Task: estimate the PET-OMat-S (machine-learned potential) result for K2InGaS4 in P1 (2 + 2 superlattice).
Answer: mean atomic volume 33.9 Å^3/atom

Task: estimate the hybrid DFT (HSE06) result for LaRuGe in P4/nmm.
Answer: mean atomic volume 22.1 Å^3/atom

Task: estimate the hybrid DFT (HSE06) result for HfTiV6 in P4mm (1:1 superlattice).
Answer: mean atomic volume 14.8 Å^3/atom

Task: estimate the OFR2 result for BiSbTa2Zr4 in P4/mmm (1:1 superlattice).
Answer: mean atomic volume 21.0 Å^3/atom

Q: What does DFT (PBEsol) give for BaH2In2Sn2Sr in Pc (2:2 superlattice)?
A: The mean atomic volume is 24.6 Å^3/atom.

Task: estimate the r²SCAN+D3(BJ) result for 1T-germanium disulphide.
Answer: mean atomic volume 19.7 Å^3/atom
Measurements on GeS2 (I-42d) find a volume of 22.88 Å³/atom (diffraction).

Q: What does hybrid DFT (HSE06) give for GeO4Sn in Cmmm (1:1 superlattice)?
A: The mean atomic volume is 10.6 Å^3/atom.

Task: estimate the MACE-MPA-0 (machine-learned potential) result for lithium metathioborate in I-42d.
Answer: mean atomic volume 14.9 Å^3/atom

Task: estimate the HISS result for Fe3MnZr4 in P4/mmm.
Answer: mean atomic volume 15.9 Å^3/atom

Q: What does DFT (r2SCAN) give for TaNbRu2Co2Pt2 in Pmmm (1 + 1 superlattice)?
A: The mean atomic volume is 14.0 Å^3/atom.

Q: What does DFT (r2SCAN) give for C11b AlCr2?
A: The mean atomic volume is 12.4 Å^3/atom.

Q: What does PET-OMat-S (machine-learned potential) give for cubic calcium titanium trioxide?
A: The mean atomic volume is 11.8 Å^3/atom.
Experimentally, CaTiO3 (Pnma) has a volume of 11.18 Å³/atom (diffraction).

Task: estimate the GFN1-xTB (tight binding) result for dititanium carbide in I4_1/amd.
Answer: mean atomic volume 12.8 Å^3/atom

Q: What does DFT (PBEsol) give for CoNiRh6 in P4/mmm (1:1 superlattice)?
A: The mean atomic volume is 12.9 Å^3/atom.

Task: estimate the BEEF-vdW result for cubic ruthenium ditelluride.
Answer: mean atomic volume 22.9 Å^3/atom
Measurements on it find a volume of 21.75 Å³/atom (diffraction).

Q: What does DFT (PBEsol) give for hafnium indium carbide in R-3m?
A: The mean atomic volume is 17.2 Å^3/atom.

Q: What does DFT (PBEsol) give for AuCsHgSe2 in Cmme?
A: The mean atomic volume is 30.5 Å^3/atom.

Q: What does DFT (PBEsol) give for BiNb2O8Sb in Cm (1:1 superlattice)?
A: The mean atomic volume is 13.7 Å^3/atom.

Task: estimate the DFT (PBEsol) result for Ni3Pd3Sn2 in P2_1/m (2:2 superlattice).
Answer: mean atomic volume 14.2 Å^3/atom

Task: estimate the DFT (r2SCAN) result for Ni3Sb in P6_3/mmc.
Answer: mean atomic volume 12.6 Å^3/atom
As measured, Ni3Sb (Pmmn) has a volume of 13.02 Å³/atom (diffraction).

Task: estimate the DFT (PBEsol) result for Hf2NbSi2Ta in Pma2 (2:2 superlattice).
Answer: mean atomic volume 16.9 Å^3/atom

Q: What does DFT (PBEsol) give for La4PSe2Te in P2/m?
A: The mean atomic volume is 28.5 Å^3/atom.

Task: estimate the DFT (r2SCAN) result for TaVNi6 in Pmm2 (1 + 1 superlattice).
Answer: mean atomic volume 11.5 Å^3/atom

Q: What does DFT (PBEsol) give for B2CrMn in P2/c (2:2 superlattice)?
A: The mean atomic volume is 8.0 Å^3/atom.

Task: estimate the DFT (r2SCAN) result for Ca2GePd4Si2Sn in P4mm (1:1 superlattice).
Answer: mean atomic volume 19.0 Å^3/atom

Task: estimate the hybrid DFT (HSE06) result for Al2GaInP2Sb2 in P1.
Answer: mean atomic volume 25.6 Å^3/atom

Task: estimate the OFR2 result for AsIn2Sb in P4/mmm (1:1 superlattice).
Answer: mean atomic volume 25.1 Å^3/atom

Q: What does r²SCAN+D3(BJ) give for BiInSeTe in R3m (1:1 superlattice)?
A: The mean atomic volume is 30.1 Å^3/atom.

Q: What does DFT (PBEsol) give for BaCa4SeSrTe5 in Cm (1:1 superlattice)?
A: The mean atomic volume is 32.7 Å^3/atom.

Task: estimate the DFT (PBEsol) result for Ge3SiW2 in Amm2.
Answer: mean atomic volume 14.5 Å^3/atom

Q: What does SevenNet-l3i5 (machine-learned potential) give for C2Fe3Ni3 in P312 (2:2 superlattice)?
A: The mean atomic volume is 9.8 Å^3/atom.

Q: What does PBEsol+D3 give for AuC2Rb in P4/mmm?
A: The mean atomic volume is 25.0 Å^3/atom.